formula, space group, system, measured, functional, remark, atomic volume [Å^3/atom]
NpNi2Si2, "I4/mmm, No. 139", -, -, r²SCAN, not the ground state, 14.9
Ta5Ga6, Cmmm, at 5 GPa, -, N12, -, 15.5
SrAu2Ga2, "P4/nmm, No. 129", at 4 gigapascals, -, r²SCAN, -, 20.4
Ni2Cu2InSn, "P-6m2, No. 187", -, -, HSE06, -, 14.4
La6IrO12, "R-3, No. 148", (0001) plane strained biaxially by +2%, -, r²SCAN, -, 16.4
Ag10Te4SeS, "C2, No. 5", at 6 gigapascals, -, GGA-PBEsol, -, 21.2
Hf3PbO, "Cmcm, No. 63", -, -, PET-OMAD-S (machine-learned potential), -, 17.6
Sc4ZrAg5, "P4/mmm, No. 123", -, -, r²SCAN, -, 20.0
rutile SnO2, P42/mnm, +1.6% uniaxial strain along [110], unstrained SnO2 (P42/mnm): volume = 11.92 Å³/atom (diffraction), r²SCAN, -, 12.2
1T'-TaTe2, -, at 1.5 gigapascals, TaTe2 (C2/m) at ambient pressure: volume = 26.32 Å³/atom (diffraction), rev-vdW-DF2, -, 25.5
Al3Co, Immm, -, -, GGA-PBEsol, -, 15.0
HfNb2N, "P4/nmm, No. 129", -, -, GGA-PBEsol, -, 14.7